How well do first-principles methods describe GaSe (P-6m2)?

Bulk modulus. Calculations give 30.92 GPa with PBE+D3(BJ), 31.16 GPa with r2SCAN+D3(BJ), 32 GPa with r2SCAN+rVV10, 39.09 GPa with PET-OMAD-S+D3(BJ) (machine-learned potential), 31.51 GPa with DFT (LDA) and 32.44 GPa with PET-MAD-S 1.6+D3(BJ) (machine-learned potential). Measurements give 34 GPa (give or take 2, by compression), 35.5 GPa (synchrotron X-ray diffraction in a diamond anvil cell) and 28.6 GPa (the Reuss average, which is a lower bound, from measured elastic constants).

Lattice constant a. Calculations give 3.758 Å with r2SCAN+rVV10, 3.847 Å with rVV10, 3.774 Å with PBE+D3(BJ) and 3.755 Å with r2SCAN+D3(BJ). Measurements give 3.75 Å (ε), 3.755 Å (ε), 3.749 Å (epsilon-GaSe, hexagonal layered, powder X-ray diffraction) and 3.743 Å (hexagonal epsilon-GaSe, X-ray powder diffraction).

Highest zone-center phonon (calculated without LO-TO splitting). Calculations give 310 cm⁻¹ with r2SCAN+rVV10, 334.9 cm⁻¹ with PBE+D4, 202.2 cm⁻¹ with CHGNet 0.3.0+D3(BJ) (machine-learned potential), 299.7 cm⁻¹ with PET-OMat-S+D3(BJ) (machine-learned potential) and 302.8 cm⁻¹ with PBE+D3(BJ). Experiment gives 308 cm⁻¹ (ε, 298 K, A1' mode, Raman), 308.5 cm⁻¹ (hexagonal layered, epsilon or beta polytype, single crystal, Raman scattering) and 307.8 cm⁻¹ (ε, 298 K, A1' mode, Raman).

Pressure slope of the gap. Calculations give -64.3 meV/GPa with r2SCAN+rVV10. Measurements give -115 meV/GPa (ε, single crystal, indirect gap, hydrostatic, up to 14 kbar, optical absorption).

Volume. Calculations give 24.65 Å³/atom with r2SCAN+D4, 24.46 Å³/atom with vdW-DF-cx, 24.52 Å³/atom with r2SCAN+rVV10, 24.42 Å³/atom with PBE+D3(BJ), 23.79 Å³/atom with CHGNet 0.3.0+D3(BJ) (machine-learned potential), 24.48 Å³/atom with PET-OMat-S+D3(BJ) (machine-learned potential), 24.75 Å³/atom with vdW-DF3-opt2, 24.53 Å³/atom with SevenNet-l3i5+D3(BJ) (machine-learned potential), 27.42 Å³/atom with DFT-HSE06, 25.7 Å³/atom with DFT-r2SCAN, 22.86 Å³/atom with PET-OMAD-S+D3(BJ) (machine-learned potential), 24.58 Å³/atom with MACE-MPA-0+D3(BJ) (machine-learned potential), 28.78 Å³/atom with DFT-PBE and 23.5 Å³/atom with DFT (LDA). Experiment gives 24.14 Å³/atom (diffraction).

C11. Calculations give 102.5 GPa with DFT (LDA), 104 GPa with r2SCAN+rVV10, 100.1 GPa with PET-MAD-S 1.6+D3(BJ) (machine-learned potential), 97.23 GPa with PET-OMAD-S+D3(BJ) (machine-learned potential), 104 GPa with r2SCAN+rVV10 and r2SCAN and 92.43 GPa with PBE+D3(BJ). Measurements give 105 GPa (Brillouin scattering by Chiang et al.) and 103 GPa (295 K, ultrasound).

C44. Calculations give 9.4 GPa with r2SCAN+rVV10 and r2SCAN, 14.71 GPa with PET-OMAD-S+D3(BJ) (machine-learned potential), 9.18 GPa with DFT (LDA), 9.1 GPa with r2SCAN+rVV10, 9.1 GPa with PET-MAD-S 1.6+D3(BJ) (machine-learned potential) and 10.61 GPa with PBE+D3(BJ). In the lab it is 9 GPa (295 K, ultrasound), 10.4 GPa (Brillouin scattering by Chiang et al.), 10.5 GPa (ε, single crystal, Brillouin scattering) and 12.5 GPa (ε, neutron scattering).

Lattice thermal conductivity at 300 K. Calculations give 17.69 W/(m K) with Boltzmann equation in r2SCAN+rVV10, 16.89 W/(m K) with Boltzmann equation in the hybrid HSE06+D3, by the Boltzmann equation in HSE06 and 18 W/(m K) with r2SCAN+rVV10. Measurements give 16.2 W/(m K) (thermal conductivity, single crystal, in the basal plane, 300 K, read from curves of Guseinov & Rasulov 1966) and 2 W/(m K) (thermal conductivity, single crystal, along c, 300 K, read from curves of Guseinov & Rasulov 1966).

Direct gap. Calculations give 1.59 eV with DFT-r2SCAN, 0.68 eV with PBEsol+D3(BJ)+SOC, 2.19 eV with QSGW with the vertex, 1.84 eV with DFT-HSE06, 0.59 eV with revPBE+D3, 0.76 eV with PBE+D4, 0.79 eV with DFT-PBE, 1.52 eV with HSE06@PBE, 2.31 eV with PBE0, 1.59 eV with GW (G₀W₀@PBEsol), 0.61 eV with rev-vdW-DF2, 0.78 eV with PBE+D3(BJ), 1.65 eV with GW (G₀W₀@PBE) and 2.18 eV with GW (G₀W₀@r2SCAN). In the lab it is 2.02 eV (smallest direct gap, 2H epsilon layered hexagonal, 300 K, optical absorption) and 2.03 eV (smallest direct gap, ε, single crystal, optical absorption).

Static dielectric constant. Calculations give 8.97 with r2SCAN and r2SCAN+rVV10 and 9 with r2SCAN+rVV10. Experiment gives 9.8 (in the basal plane, infrared channel spectra) and 9.54 (ε, in the basal plane, infrared reflectivity).